First-principles data

Q: What does HSE06@PBE give for Ca2AsI in P3m1?
A: The calculated direct gap Eg,dir is 2.801 eV.

Q: What does PBE0 give for thortveitite-type indium germanate in C2/m, monoclinic?
A: The calculated direct gap Eg,dir is 4.532 eV.
Experiment gives it a band gap of 4.43 eV.

Q: What does HSE06 give for tetragonal AlTaN2O in P4mm, tetragonal (P = 10 GPa)?
A: The calculated direct gap Eg,dir is 2.223 eV, the isotropic shear modulus μ (Hill approximation) is 53.89 GPa, the modulus of elasticity (Hill average) is 141.2 GPa, the elastic stiffness constant C11 is 307.1 GPa, the elastic stiffness constant C12 is 114.1 GPa and the elastic stiffness constant C13 is 108.2 GPa.

Q: What does DD-RSH-CAM give for scheelite-type yttrium orthovanadate (ε_[001] = -4.5%, uniaxial)?
A: The calculated direct gap Eg,dir is 5.728 eV.
Experiment gives YVO4 (I41/amd) an optical gap of 3.78 eV (at an unstated temperature, by optical absorption, on a single crystal).

Task: estimate the HSE06+D3(BJ) result for monoclinic C12H12S4 in P21/c, monoclinic (P = 3 GPa).
Answer: calculated direct gap Eg,dir 2.020 eV and direction-averaged hole mass mh (harmonic mean) 0.653 m_0

Task: estimate the optB88-vdW result for 1T-zirconium diselenide in P-3m1, trigonal (P = 0.5 GPa).
Answer: calculated direct gap Eg,dir 0.973 eV
Measurements on ZrSe2 (P-3m1) at ambient pressure find a smallest direct gap of 1.61 eV.

Q: What does B1WC give for orthorhombic Hg3BeS4 in Amm2, orthorhombic?
A: The calculated direct gap Eg,dir is 1.157 eV.

Task: estimate the r2SCANh result for orthorhombic Sn4Se3Te in Cmmm, orthorhombic (biaxial ε∥ = -1.2%, (010) plane).
Answer: calculated direct gap Eg,dir 0.220 eV